Simulation summary

Formula & Space group & Case & Method & Remark & Result & lab value \\
\hline
ordered In$_{0.5}$Al$_{0.5}$N & P3m1 & under biaxial strain of -1% in the (0001) plane & PBE+D3 & - & strain energy 2.789 meV/atom; half-trace of the in-plane stress tensor (compression negative) -3.231 GPa & - \\
EuNb$_2$O$_6$ & P4/mmm & uniaxially strained by +1% along [001] & GGA-PBEsol & doubtful & electronic DOS in a window of about ±0.2 eV centered on the Fermi energy 0.552 states/eV per atom; spin polarisation near the Fermi level 80.26 % & - \\
Pt$_3$PdGe$_2$Si$_2$ & Pm & uniaxially strained by -1.6% along [100] & r²SCAN & - & a 5.604 angstrom; b 3.655 angstrom; unit-cell edge length c 6.112 angstrom; calculated density 11.85 g/cc; mean distance to the closest neighbouring atom 2.431 angstrom; minimum first-shell coordination distance d$_{min}$ of Pd 2.476 angstrom & - \\
B1 MgO & - & - & WC & - & calculated band-gap energy 4.24 eV & band gap 8.0 eV (NaCl type) \\
Cd$_2$HgTe$_3$ & I-4m2 & under biaxial strain of -2.4% in the (001) plane & HSE06@PBE & doubtful: the k-mesh, or the interpolation on it, may be too coarse & calculated band-gap energy 0.91 eV & - \\
1T-HfSe$_2$ & - & P = 4 GPa & PBE+D3(BJ) & without LO-TO splitting & maximum zone-center phonon frequency (no LO-TO splitting) 233 cm-1 & - \\
Hf2Ti3N5 & I4/mmm & +2.4% uniaxial strain along [001] & GGA-PBE & - & electronic DOS in a window of about ±0.2 eV centered on the Fermi energy 0.400 states/eV per atom; strain energy 8.284 meV/atom; stress along the uniaxial loading direction (positive for tension) 9.813 GPa & - \\
CdCl2-type CoCl$_2$ & R-3m & uniaxially strained by +0.8% along [11-20] & vdW-DF-C09 & - & mean atomic volume 18.4 Å³ per atom & unstrained CoCl2 (R-3m): volume 21.09 Å³/atom (diffraction) \\
double perovskite Cs2AgAsCl6 & Fm-3m & - & PET-MAD-S 1.6 (machine-learned potential) & - & mean atomic volume 28.4 Å³ per atom & - \\
HfCo$_2$ & Fd-3m & - & LDA & - & a 6.697 angstrom; calculated density 13.11 g/cc; mean distance to the closest neighbouring atom 2.504 angstrom; minimum first-shell coordination distance d$_{min}$ of Hf 2.776 angstrom; longest Hf–neighbour distance in the first coordination sphere 2.900 angstrom & a = 6.896 Å (C15, 298 K) \\
ordered Mg$_{0.5}$Zn$_{0.5}$O & P4/mmm & under biaxial strain of +1.5% in the (001) plane & LDA+U & - & lowest q = 0 optical phonon frequency ν$_{opt}$ (minus sign if imaginary) 180.5 cm-1 & - \\
ordered Si$_{0.5}$Sn$_{0.5}$ & P6$_3$/mmc & - & r²SCAN & - & mean atomic volume 22.5 Å³ per atom & - \\
ordered Cd$_{0.5}$Zn$_{0.5}$Se & P3m1 & - & optB88-vdW & - & relative total energy (R3m phase taken as zero) 4.81 meV/atom & - \\
Mn$_2$Pd & P-3m1 & - & GGA-PBE & doubtful & electronic DOS in a window of about ±0.2 eV centered on the Fermi energy 1.214 states/eV per atom; mean carrier speed at the Fermi energy 3.005 10⁵ m/s & - \\
AlBNP & P-6m2 & uniaxially strained by +2% along [11-20] & PBE0@PBE & - & calculated direct gap E$_g$,dir 1.387 eV & - \\
wurtzite AlN & P63mc & -1.6% uniaxial strain along [0001] & PET-OMat-S (machine-learned potential) & - & lowest q = 0 optical phonon frequency ν$_{opt}$ (minus sign if imaginary) 237.1 cm-1 & - \\
Ga$_3$SbN$_4$ & P-43m & in the unit cell of Ga$_3$AlN$_4$ & GGA-PBE & - & calculated band-gap energy 0.00 eV & - \\
3C-SiC & - & - & GGA-PBE & - & ν$_{VRH}$ 0.163; estimated Vickers hardness (empirical correlation) 27.90 GPa; polycrystalline longitudinal sound velocity 12.07 km/s; S-wave velocity of the polycrystalline material 7.658 km/s; Θ$_D$ (elastic) 1143 K & Poisson's ratio 0.16 (β, cubic, polycrystal, CVD material), Vickers hardness 26 GPa (β), longitudinal speed of sound 11.2 km/s (cubic), Debye temperature 1200 K (3C); SiC (P63mc): transverse speed of sound 7.62 km/s (ceramic, pressureless sintered Regular Hexoloy, residual porosity, density 3.152 g/cm3, ultrasonic) \\
Al1 O3 Ti1 & R3c & fixed AlInO3 cell & LDA & - & mean distance to the closest neighbouring atom 1.931 angstrom; average nearest-neighbor distance at the 6-coordinate Ti site 2.065 angstrom & - \\
HfGeSi$_2$O$_8$ & P2/m & - & SCAN & - & m$_e$* 0.61 m₀ & - \\
KNaO & F-43m & P = 20 GPa & PBE+D3(BJ) & - & mean atomic volume 13.6 Å³ per atom & - \\
ZrVFe & Amm2 & - & GGA-PBE & - & a 8.144 angstrom; b 5.132 angstrom; unit-cell edge length c 8.793 angstrom & - \\
Hg$_2$SnF$_6$ & P-31m & - & PBE+D3 & - & m$_e$* 0.39 m₀ & - \\
AlBN$_2$ & Pmm2 & - & r2SCAN+D3(BJ) & - & m$_e$* 0.47 m₀ & - \\